Calculated properties

InGa4AlP6 in R3 (+2% biaxial strain in the (0001) plane) was studied in DFT (PBEsol), where its volume equals 21.6 Å³/atom.
Within DFT (PBEsol), Hf3ZrO8 in Amm2 is found to have a volume of 10.9 Å³/atom.
ScP2S4I in P4/mmm (pressurized to 6 GPa) was studied in AM05, where its volume equals 21.9 Å³/atom.
Within PBE+U, TiHfSr2O6 in P4/mmm is found to have a volume of 13.4 Å³/atom.
GaAlN2 in R-3m was studied in optB88-vdW, where its volume equals 9.1 Å³/atom.
Within PET-OMAD-S (machine-learned potential), InSbS4 in Cmmm is found to have a volume of 23.5 Å³/atom.
AlMo2Zr3N6 in P3m1 (ε_[0001] = +3%, uniaxial) was studied in DFT (PBEsol), where its volume equals 10.9 Å³/atom.
ZnHgMgTe3 in P3m1 was studied in DFT (PBE), where its volume equals 33.6 Å³/atom.
Within DFT (PBEsol), Sn2Cu in Cmmm is found to have a volume of 21.6 Å³/atom.
Within DFT (PBE), WNb in P21/m is found to have a volume of 16.9 Å³/atom.
Within DFT (PBEsol), CdSiN2 in R3m is found to have a volume of 12.1 Å³/atom.
Ti2SrBaO6 in P4/mmm (ε_[001] = +1%, uniaxial) was studied in r2SCAN+D3(BJ), where its volume equals 12.3 Å³/atom.
Mg6SSe5 in R3 was studied in r2SCAN+D3(BJ), where its volume equals 25.2 Å³/atom.
B2 AlRh (pressurized to 10 GPa) was studied in rSCAN, where its volume equals 12.8 Å³/atom.
TaSbSe5 in I4mm was studied in DFT-LDA, where its volume equals 43.6 Å³/atom.
Within revTPSS, antiperovskite BiCa3N in Pm-3m is found to have a volume of 23.6 Å³/atom. Measurements on BiCa3N (Pm-3m) find a volume of 23.36 Å³/atom (diffraction).
Within PET-OMat-S+D3(BJ) (machine-learned potential), CdTeMoO6 in P-421m (+1.2% biaxial strain parallel to (001)) is found to have a volume of 14.4 Å³/atom. In experiments on unstrained CdTeMoO6 (P-421m), the volume is 14.05 Å³/atom (diffraction).
WS2 in P63/mmc (at 2 GPa) was studied in GFN1-xTB (tight binding), where its volume equals 16.6 Å³/atom. Experiment gives WS2 (P63/mmc) at ambient pressure a volume of 17.68 Å³/atom (diffraction).
Al6Se7 in P21/m was studied in DFT (PBEsol), where its volume equals 20.6 Å³/atom.
NbV3Li3O8 in C2/m was studied in PET-OMat-S (machine-learned potential), where its volume equals 10.7 Å³/atom.
GdLuTe2 in R-3m was studied in DFT (PBEsol), where its volume equals 27.7 Å³/atom.
W8TiHf3 in R3m (ε_[0001] = -1.6%, uniaxial) was studied in PET-OMat-S (machine-learned potential), where its volume equals 18.1 Å³/atom.
SnSi3Ge4 in R3m (-3.6% biaxial strain in the (10-10) plane) was studied in DFT-LDA, where its volume equals 21.4 Å³/atom.
Within Stillinger-Weber (force field), Hg2SSe in P-4m2 (ε_[001] = -0.5%, uniaxial) is found to have a volume of 26.6 Å³/atom.